| Compound | Space group | System | Method | Calculated smallest direct gap [eV] | measured |
|---|---|---|---|---|---|
| RbKAuAs | Ama2, #40 | at 6 gigapascals | DD-RSH-CAM | 1.859 | - |
| RbLiHfF6 | P312, #149 | - | evGW@r²SCAN | 12.60 | - |
| wurtzite ZnS | P63mc | -3% uniaxial strain along [1-100] | HSE06 | 3.367 | unstrained ZnS (2H, P63mc): band gap = 3.91 eV (2 K, gap at Gamma) |
| PbClI | P3m1, #156 | - | LDA | 2.336 | - |
| Mg2AgAlSe4 | I-42m, #121 | +0.8% isotropic strain within the (001) plane | BEEF-vdW | 1.866 | - |
| Cs2CaMgI2Br4 | I4/mmm, #139 | - | HSE06 | 4.563 | - |
| MgZnO2 | P4/mmm | - | HSE06 | 4.673 | MgZnO2 (alloy, P63mc): band gap = 4.5 eV (film) |
| MgGa2HfO6 | R3, #146 | ε_[11-20] = +1.2%, uniaxial | r²SCANh+SOC | 5.254 | - |
| Sr3Ca3GeO8 | C2/m, #12 | -1.5% isotropic strain within the (001) plane | vdW-DF-C09 | 2.177 | - |
| CsH2P | Cm | - | LDA | 2.079 | - |
| SrMoSe4 | I41/a | - | r²SCAN | 0.606 | - |
| Ga2Al3As5 | Cm | - | DD-RSH-CAM | 2.237 | - |